DFT results

crystal; symmetry; case; functional; remark; highest phonon wavenumber at q = 0 (without LO–TO splitting) [1/cm]; experiment
Mn3PtNi8; C2/m; -; MACE-MPA-0 (machine-learned potential); without LO-TO splitting; 283; -
Ga4PAs3; Amm2; (001) in-plane biaxial strain of -3%; PBEsol; without LO-TO splitting; 355; -
ScAl2BAs4; P3m1; -; PET-MAD-S 1.6 (machine-learned potential); without LO-TO splitting; 600; -
cinnabar-type HgSe; P3221; +0.75% biaxial strain in the (0001) plane; PET-MAD-S 1.6+D3(BJ) (machine-learned potential); without LO-TO splitting; 227; unstrained HgSe (F-43m): highest zone-centre phonon = 132 cm⁻¹ (far-infrared reflectivity)
Hf5SiN8; R-3m; -; PET-MAD-S 1.6 (machine-learned potential); without LO-TO splitting; 838; -
CaMgH4; P4/mmm; -; PET-MAD-S 1.6 (machine-learned potential); without LO-TO splitting; 1211; -
La2Ir2I; P63/mmc; -; PET-OMat-S (machine-learned potential); without LO-TO splitting; 207; -
AuTlTe2; I-4m2; -; MACE-MPA-0 (machine-learned potential); without LO-TO splitting; 112; -
InGaNSb; Pmm2; -; PBE; without LO-TO splitting; 487; -
Hf2CrMoN4; P4mm; -; PET-OMat-S (machine-learned potential); "not the ground state; without LO-TO splitting"; 588; -
Na6Cl5Br; Cmmm; -; PBE; without LO-TO splitting; 191; -
Mg2SnO4; P-3m1; -; PBEsol; without LO-TO splitting; 719; -
Ce2TiO6; P-3m1; -; BLYP+U; without LO-TO splitting; 564; -
Pt3NiAl4; R3; under biaxial strain of +1% in the (0001) plane, other dimensions fixed; PBEsol; without LO-TO splitting; 357; -
WGeSi; I4mm; under biaxial strain of +1.5% in the (001) plane, other dimensions fixed; SevenNet-l3i5 (machine-learned potential); without LO-TO splitting; 390; -
LiAg3Cl4; P-43m; -; PBE; without LO-TO splitting; 302; -
Ge3Si; P3m1; (0001) in-plane biaxial strain of +0.75%; PET-OMat-S (machine-learned potential); without LO-TO splitting; 378; -
Sn2GePb; I212121; -; PET-OMat-S (machine-learned potential); without LO-TO splitting; 191; -
Ti4Nb4C5; Cm; -; PET-OMat-S (machine-learned potential); without LO-TO splitting; 673; -
Si3C; P-4m2; (001) in-plane biaxial strain of +2.4%; LDA; without LO-TO splitting; 612; -
InCuGa2O4; P-6m2; -; PBEsol; without LO-TO splitting; 714; -
BAl3P2As2; P3m1; -; GFN1-xTB (tight binding); without LO-TO splitting; 607; -
CsICl2; R-3m; +1.5% [0001]/[1-100] shear strain; MACE-MPA-0 (machine-learned potential); without LO-TO splitting; 258; -
cubic SrTiO3; -; under biaxial strain of +1.5% in the (001) plane, other dimensions fixed; PBEsol; without LO-TO splitting; 516; unstrained SrTiO3 (cubic perovskite, Pm-3m): highest zone-centre phonon = 546.1 cm⁻¹ (single crystal, 300 K, FTIR reflectivity)